DFT results

rock-salt InSe
functional: GGA-PBEsol
computed bandgap: 0.00 eV
experiment: InSe (R3m): band gap = 1.26 eV (300 K, Photoluminescence)

FeNiRh2Zr8 (space group P4212), 2 + 2 superlattice
functional: r²SCAN
computed bandgap: 0.00 eV

Mn2AlGa (space group P4/mmm)
functional: HSE
computed bandgap: 0.00 eV

InPbPt10 (space group Pmmm)
functional: GGA-PBEsol
computed bandgap: 0.00 eV

ordered In0.5Ga0.5Se, ultrathin sheet, two layers, parallel, Se over Ga
functional: DFT-LDA
computed bandgap: 1.06 eV

ordered Ti3Sn0.5Ge0.5N (space group C2/m), 2 + 2 superlattice
functional: HSE
computed bandgap: 0.00 eV

CsAuHgSe2 (space group Cmme)
functional: HSE
computed bandgap: 2.05 eV

HfS2Se2V (space group P-3m1), 2 + 2 superlattice
functional: PBEsol+DMFT
computed bandgap: 0.00 eV

KNaPo (space group P4/nmm)
functional: HSE
computed bandgap: 1.91 eV

InSn (space group P-6m2), 3 + 3 superlattice
functional: GGA-PBEsol
computed bandgap: 0.00 eV
experiment: InSn (phase not stated): band gap = 0 eV (a metal, no gap)

rock-salt OSr (space group Fm-3m)
functional: AM05
computed bandgap: 3.27 eV
experiment: band gap = 6.0 eV (NaCl type, approximate)

BaBrPb (space group R-3m)
functional: HSE
computed bandgap: 0.00 eV

BBi2In2P (space group I-4m2)
functional: HSE03
computed bandgap: 0.00 eV

BrLuO, ultrathin sheet, two layers, turned 180°, Br over O
functional: rVV10
computed bandgap: 3.64 eV

Mg2Ag2AsP (space group P4/nmm), 4 + 4 superlattice
functional: DFT-LDA
computed bandgap: 0.00 eV

Cs2NiRhS4 (space group P2/m), 3 + 3 superlattice
functional: r²SCAN
computed bandgap: 0.00 eV

AgLaPb (space group P63mc)
functional: HSE
computed bandgap: 0.00 eV

AsPS4Sc6 (space group Pmmn), 2 + 2 superlattice
functional: BEEF-vdW
computed bandgap: 0.00 eV

MgO6Si2Sn, ultrathin sheet, two layers, parallel, Sn over Mg
functional: HSE06+D3
remark: doubtful: two programs disagree under rev-vdW-DF2
computed bandgap: 2.33 eV

ordered Zr2Te0.5Se0.5 (space group C2/m)
functional: DFT-LDA
computed bandgap: 0.00 eV

ordered Hf0.5Ti0.5S2 (space group P-3m1), 3 + 3 superlattice
functional: r²SCAN+rVV10
computed bandgap: 0.43 eV

Cu4La2NiPt (space group Pm), 1 + 1 superlattice
functional: r²SCAN
computed bandgap: 0.00 eV

IrPbSn (space group P4/nmm), 1 + 1 superlattice
functional: AM05
computed bandgap: 0.00 eV

CoMg2Zn3 (space group R-3m)
functional: HSE
computed bandgap: 0.00 eV